3C-aluminum nitride by r2SCAN -> computed band gap 4.0 eV; vs measured: band gap 5.34 eV (zinc blende, indirect)
fcc iridium (Fm-3m), Ir_i×, 27-atom cell, from the pure elements by PBE -> formation energy 10.9 eV
monoclinic NiAl2In intermetallic (P2/m) by PET-OMat-S (machine-learned potential) -> shear modulus (Hill average) 35.52 GPa, Young's modulus (Hill average) 93.75 GPa, highest zone-centre vibration of the computed cell 291.9 cm⁻¹, energy of mixing from NiAl3 and NiIn3 in the R-3m structure 146.0 meV/atom
rhombohedral Mg2Cu3Ag intermetallic (R-3m) by LDA -> formation energy -0.1 eV/atom
ZrTiSn2 (Pmn21), (100) surface, 8.5 Å film by r2SCAN -> density of states within about 0.2 eV of the Fermi level 0.709 states/eV per atom
Ir2PtNiSi4 (Pm), Au substituting for Ir (next to 2 Ir, 2 Ni and 6 Si), 1 in 8 by PET-OMAD-S (machine-learned potential) -> substitution energy 1.5 eV
triclinic germanium dioxide (P1) by PBEsol (remark: doubtful) -> mean distance to the nearest neighbour 1.750 Å, mean distance from Ge to its 4 nearest neighbours 1.755 Å
cubic Fe2CoRh intermetallic (Fm-3m) by LDA -> net magnetic moment 2.1 μB/atom
monoclinic magnesium cadmium zinc sulfide (MgCd2Zn2S5) (Cm), Cd_Zn× (site 1 of 2), 30-atom cell by HSE06@PBE -> computed widest gap near the Fermi level 2.666 eV, computed gap between filled and empty levels 2.666 eV
cubic ScNi2 intermetallic (Fd-3m) by LDA -> density of states within about 0.4 eV of the Fermi level 0.833 states/eV per atom
La2Pd4Zn3Ge3 (P6/mmm) by PET-OMat-S (machine-learned potential) -> bulk modulus 90 GPa
ZnAlGaP2I2, sheet by HSEsol (remark: doubtful) -> electron affinity 3.4 eV
antiferrodistortive strontium titanate, N_O (6-fold site), 16.7% N by HSE03 -> computed widest gap near the Fermi level 1.010 eV, computed gap between filled and empty levels 0.000 eV, net spin moment of the cell 1 μB, largest spin moment on one atom 0.577 μB; vs measured: undoped SrTiO3 (perovskite, I4/mcm): band gap 3.26 eV (single crystal, 3 K, optical absorption)
AuCu3-type YIn3 (Pm-3m), (111) surface, 8.1 Å film by PBE -> surface energy 0.7 J/m2
LuNi2Ge2 (I4/mmm), (100) surface, 4.0 Å film by PBE -> mean distance to the nearest neighbour 2.392 Å, distance between the film's outermost nuclei 2.801 Å, shortest distance between two atoms 2.325 Å
orthorhombic ordered Ti0.5Zr0.5 (Pmmn), (100) face, 6.1 Å film by PBEsol -> density of states within about 0.2 eV of the Fermi level 1.512 states/eV per atom